{"formula": "Ba4ZnIn2", "sg": "I4/mmm", "case": "Pb substituting for In, 1 in 8", "xc": "r2SCAN", "average DOS within approximately ±0.4 eV of the Fermi level [states/eV per atom]": 0.861}
{"formula": "Ca5Ge3", "sg": "I4/mcm", "case": "Sb substituting for Ge (8-fold site), 1 in 12", "xc": "PBEsol", "average DOS within approximately ±0.4 eV of the Fermi level [states/eV per atom]": 0.401}
{"formula": "TiPt9Cu2 intermetallic", "sg": "#123", "case": "Vac_Cu (q = 0), supercell of 48 atoms", "xc": "r²SCAN+SOC", "average DOS within approximately ±0.4 eV of the Fermi level [states/eV per atom]": 0.846}
{"formula": "θ-manganese mononitride", "xc": "r2SCAN", "average DOS within approximately ±0.4 eV of the Fermi level [states/eV per atom]": 0.305, "largest atomic spin magnetic moment [μ_B]": 3.471, "expt.": "MnN (theta-MnN, tetragonally distorted NaCl type, I4/mmm): ordered moment = 3.3 μB (for Mn, 300 K, neutron powder diffraction)"}
{"formula": "TaW2MoS8 (tantalum tungsten molybdenum sulfide)", "sg": "#8", "case": "Mo_W (q = 0) (site 2 of 2), supercell of 24 atoms", "xc": "r2SCAN", "average DOS within approximately ±0.4 eV of the Fermi level [states/eV per atom]": 0.237}
{"formula": "AuAl7", "sg": "Fm-3m", "xc": "PBEsol", "remark": "doubtful", "average DOS within approximately ±0.4 eV of the Fermi level [states/eV per atom]": 0.377}
{"formula": "V4Ru4Ni5 intermetallic", "sg": "#87", "xc": "mBEEF", "average DOS within approximately ±0.4 eV of the Fermi level [states/eV per atom]": 0.893}
{"formula": "Hf2IrNi3Si4", "sg": "P-4m2", "case": "Co substituting for Ni (8-fold site), 1 in 12", "xc": "r²SCAN+rVV10", "average DOS within approximately ±0.4 eV of the Fermi level [states/eV per atom]": 0.294}
{"formula": "Hf3Ge", "sg": "P1", "case": "neutral Hf interstitial, 32-atom cell", "xc": "r²SCAN+SOC", "average DOS within approximately ±0.4 eV of the Fermi level [states/eV per atom]": 0.688}
{"formula": "MgZrPdCu intermetallic", "sg": "#216", "case": "Pd_Mg (q = 0), supercell of 32 atoms", "xc": "HSE06", "average DOS within approximately ±0.4 eV of the Fermi level [states/eV per atom]": 0.588}
{"formula": "HfRhNi2", "sg": "P4/mmm", "xc": "PBEsol", "average DOS within approximately ±0.4 eV of the Fermi level [states/eV per atom]": 0.860, "spin polarization near E_F [%]": -5.59, "largest atomic spin magnetic moment [μ_B]": 0.073}
{"formula": "In4Al2P3Sb3", "sg": "#146", "xc": "TPSS", "average DOS within approximately ±0.4 eV of the Fermi level [states/eV per atom]": 0.091}
{"formula": "RuCu5 intermetallic", "sg": "#6", "xc": "LDA", "average DOS within approximately ±0.4 eV of the Fermi level [states/eV per atom]": 0.528}
{"formula": "Cu2HgSnS2Te2", "sg": "#42", "case": "Zn_Hg, 1 in every 4 substituted", "xc": "AM05", "average DOS within approximately ±0.4 eV of the Fermi level [states/eV per atom]": 0.156}
{"formula": "L21 TiFe2Al", "xc": "PBEsol", "average DOS within approximately ±0.4 eV of the Fermi level [states/eV per atom]": 0.942, "spin polarization near E_F [%]": -49.84, "largest atomic spin magnetic moment [μ_B]": 0.577}
{"formula": "HfTiMoNi intermetallic", "sg": "#99", "case": "Vac_Ni (q = 0), supercell of 32 atoms", "xc": "r2SCAN", "average DOS within approximately ±0.4 eV of the Fermi level [states/eV per atom]": 0.853}